{"formula": "Pt", "sg": "P63/mmc", "xc": "hybrid DFT (HSE06)", "calculated bandgap energy [eV]": 0.00, "experiment": "Pt (phase not stated): band gap 0 eV (a metal, no gap)"}
{"formula": "Al2Ru", "sg": "I4/mmm", "xc": "revM06", "calculated widest DOS gap near the Fermi level EF [eV]": 1.921, "calculated highest occupied to lowest unoccupied eigenvalue gap [eV]": 1.921, "experiment": "Al2Ru (Fddd): band gap 0.3 eV (polycrystal, 95% dense, Arrhenius fit of resistivity above 500 K)"}
{"formula": "tetragonal VLaO4", "case": "Ir-for-vanadium substitution (Ir(V)), 1 in 6", "xc": "hybrid DFT (HSE06)", "remark": "doubtful", "calculated widest DOS gap near the Fermi level EF [eV]": 1.977, "experiment": "undoped VLaO4 (monoclinic monazite, P21/c): band gap 3.5 eV (powder)"}
{"formula": "AlCoHf(10-10) surface", "sg": "P-62m", "case": "11.8 Å film", "xc": "BLYP", "work function Φ [eV]": 3.69}